Simulation summary

| Formula | Space group | System | experiment | Functional | Remark | Result |
|---|---|---|---|---|---|---|
| Sr₂TiBiO₆ | No. 225 | on the lattice of Sr2AlBiO6 | - | GGA-PBEsol | - | density of states N(E) averaged over approximately E_F ± 0.2 eV 0.175 states/eV per atom |
| CaZnO₂ | No. 160 | R3m order with 38% unlike pairs | - | r2SCAN+D3(BJ)-ATM | - | formation enthalpy -2.36 eV/atom |
| In₃Se₂S | No. 8 | -1% biaxial strain in the (100) plane | - | PBE+D3(BJ) | - | calculated lowest direct bandgap 0.464 eV |
| CdZn₄Te₅ | No. 119 | +1% uniaxial strain along [001] | - | bond-order (force field) | - | E_strained − E_unstrained 0.328 meV/atom; uniaxial stress (+ tensile, − compressive) 0.372 GPa |
| Sr₂ZrTiO₆ | No. 225 | +2% uniaxial strain along [111] | - | GGA-PBEsol | - | atomic volume 13.0 Å^3/atom |
| R8 Si | No. 148 | +2% biaxial strain in the (0001) plane | - | spline MEAM (force field) | doubtful: this method may have relaxed the cell to another structure than the given one | lowest ω_opt(Γ) (< 0 if imaginary) 169.0 1/cm |
| NiZnInSb | No. 156 | - | - | GGA-PBE | - | atomic volume 19.8 Å^3/atom |
| MnPtGa | P63/mmc | -2.4% biaxial strain in the (0001) plane | unstrained MnPtGa (P63/mmc): a = 4.334, c = 5.583 Å (single crystal, 300 K, single-crystal X-ray diffraction) | DFT-LDA | - | unit-cell parameter a 4.157 angstrom; lattice parameter c 5.355 angstrom; ρ_calc 13.25 g/cc; mean NN distance 2.493 angstrom; smallest first-neighbour distance of manganese 2.677 angstrom; longest Mn–neighbour distance in the first coordination sphere 2.748 angstrom |
| NaZn₂Al₂ | No. 139 | - | - | PET-OMat-S (machine-learned potential) | - | atomic volume 19.8 Å^3/atom |
| cubic WO₃ | - | - | WO3 (P21/c): density = 7.16 g/cm³ (specific gravity) | DFT-LDA | - | ρ_calc 7.221 g/cc; mean NN distance 1.882 angstrom; smallest first-neighbour distance of tungsten 1.882 angstrom; longest W–neighbour distance in the first coordination sphere 1.882 angstrom |
| Al₄P₂AsSb | No. 25 | +1% uniaxial strain along [100] | - | GGA-PBE | - | longest Al–neighbour distance in the first coordination sphere 2.640 angstrom; strain averaged over the two transverse directions -0.245 % |
| HgZnTe₂ | No. 166 | on the lattice of CdZnTe2 | - | GGA-PBEsol | - | calculated band gap E_g 0.00 eV |
| CoIr₃Ge₂Si₂ | No. 99 | - | - | PET-OMat-S (machine-learned potential) | - | lowest ω_opt(Γ) (< 0 if imaginary) -91.56 1/cm |
| LiOsO₃ | No. 167 | - | - | r2SCAN+D3(BJ) | - | formation enthalpy -1.48 eV/atom |
| alpha-Ta | - | - | - | RPBE | - | density of states N(E) averaged over approximately E_F ± 0.2 eV 1.290 states/eV per atom; average band velocity magnitude at E_F 6.149 10⁵ m/s |
| Pb₂SSe | No. 129 | +1.5% biaxial strain in the (001) plane, other dimensions held | unstrained PbS0.5Se0.5 (alloy, Fm-3m): band gap = 0.33 eV (300 K) | GGA-PBEsol | - | calculated lowest direct bandgap 0.260 eV |